{"formula": "LaBi2Pb", "sg": "P4/mmm", "xc": "PET-OMat-S (machine-learned potential)", "compression modulus [GPa]": 50}
{"formula": "trigonal Hg2SeTe", "sg": "P3m1", "xc": "PET-OMat-S (machine-learned potential)", "compression modulus [GPa]": 36}
{"formula": "h-ScN", "xc": "MACE-MPA-0 (machine-learned potential)", "compression modulus [GPa]": 168, "expt.": "ScN (Fm-3m): bulk modulus 221 GPa (powder, synchrotron XRD in a diamond anvil cell to 53.9 GPa)"}
{"formula": "CoSi", "sg": "P213", "case": "on the lattice of RhSi", "xc": "PBEsol", "compression modulus [GPa]": 30, "expt.": "unstrained CoSi (P213): bulk modulus 207 GPa"}
{"formula": "rhombohedral YScO3", "sg": "R-3", "xc": "MACE-MPA-0 (machine-learned potential)", "compression modulus [GPa]": 150}
{"formula": "cubic LaAs", "sg": "F-43m", "xc": "PBE", "compression modulus [GPa]": 42, "expt.": "LaAs (Fm-3m): bulk modulus 92 GPa"}
{"formula": "MgMnO2", "sg": "P3m1", "xc": "PBEsol", "remark": "not the ground state", "compression modulus [GPa]": 124}
{"formula": "trigonal Cd2HgS2Se", "sg": "P3m1", "xc": "PBE", "compression modulus [GPa]": 49}
{"formula": "tetragonal PdFePt3Ni3", "sg": "P-4m2", "xc": "PET-OMat-S (machine-learned potential)", "compression modulus [GPa]": 193}
{"formula": "NbMo", "sg": "Pm-3m", "xc": "r²SCAN", "compression modulus [GPa]": 226}
{"formula": "trigonal In4Se3S", "sg": "P3m1", "xc": "MACE-MPA-0+D3(BJ) (machine-learned potential)", "compression modulus [GPa]": 32}
{"formula": "W2NiPt", "sg": "Pmm2", "xc": "PET-OMat-S (machine-learned potential)", "compression modulus [GPa]": 266}
{"formula": "monoclinic Hf3NiSi4", "sg": "Pm", "xc": "PET-OMat-S (machine-learned potential)", "compression modulus [GPa]": 117}
{"formula": "wurtzite CdS", "xc": "PBE", "compression modulus [GPa]": 53, "expt.": "bulk modulus 62 GPa (wurtzite, 298 K)"}
{"formula": "CuPt-ordered Ga2PAs", "sg": "R3m", "xc": "GFN1-xTB (tight binding)", "compression modulus [GPa]": 63}
{"formula": "cubic Ba2BiTaO6", "sg": "Fm-3m", "xc": "MACE-MPA-0+D3(BJ) (machine-learned potential)", "compression modulus [GPa]": 139}
{"formula": "monoclinic KBiZr2O6", "sg": "C2/m", "xc": "MACE-MPA-0 (machine-learned potential)", "compression modulus [GPa]": 87}
{"formula": "rhombohedral ThB2C", "sg": "R-3m", "xc": "PBEsol", "compression modulus [GPa]": 192}
{"formula": "trigonal W3ReFe8", "sg": "P3m1", "xc": "SevenNet-0 (machine-learned potential)", "compression modulus [GPa]": 259}
{"formula": "CrB-type ThRh", "xc": "MACE-MPA-0 (machine-learned potential)", "compression modulus [GPa]": 116}
{"formula": "cubic TiO2", "sg": "Fm-3m", "xc": "PBEsol", "compression modulus [GPa]": 270, "expt.": "TiO2 (rutile, P42/mnm): bulk modulus 215.5 GPa (adiabatic, ultrasonic)"}
{"formula": "cubic Ti", "sg": "Fm-3m", "xc": "WC", "compression modulus [GPa]": 117, "expt.": "Ti (α (hcp), P63/mmc): bulk modulus 107.3 GPa (298 K, derived from measured elastic constants)"}
{"formula": "AgBiPI", "sg": "R3m", "xc": "LDA", "compression modulus [GPa]": 57}
{"formula": "ZnSnAl4O8", "sg": "C2/m", "xc": "SevenNet-l3i5 (machine-learned potential)", "compression modulus [GPa]": 168}
{"formula": "cubic Rb", "sg": "Im-3m", "xc": "r²SCAN", "compression modulus [GPa]": 2, "expt.": "bulk modulus 2.5 GPa (bcc)"}
{"formula": "trigonal TaRuN2", "sg": "P-3m1", "xc": "PBE", "compression modulus [GPa]": 305}
{"formula": "trigonal Ta3V3C2N", "sg": "P3", "xc": "SevenNet-l3i5 (machine-learned potential)", "compression modulus [GPa]": 256}
{"formula": "trigonal Cd2ZnS3", "sg": "P3m1", "xc": "PET-OMAD-S (machine-learned potential)", "compression modulus [GPa]": 64}
{"formula": "tetragonal InBP2", "sg": "P-4m2", "xc": "PET-OMat-S (machine-learned potential)", "compression modulus [GPa]": 93}
{"formula": "trigonal FeCo3Pt2", "sg": "P3m1", "xc": "EAM (force field)", "compression modulus [GPa]": 198}
{"formula": "rhombohedral TaSiC2", "sg": "R3m", "xc": "MACE-MPA-0 (machine-learned potential)", "compression modulus [GPa]": 166}
{"formula": "rhombohedral CaMgS2", "sg": "R-3m", "xc": "PBEsol", "compression modulus [GPa]": 69}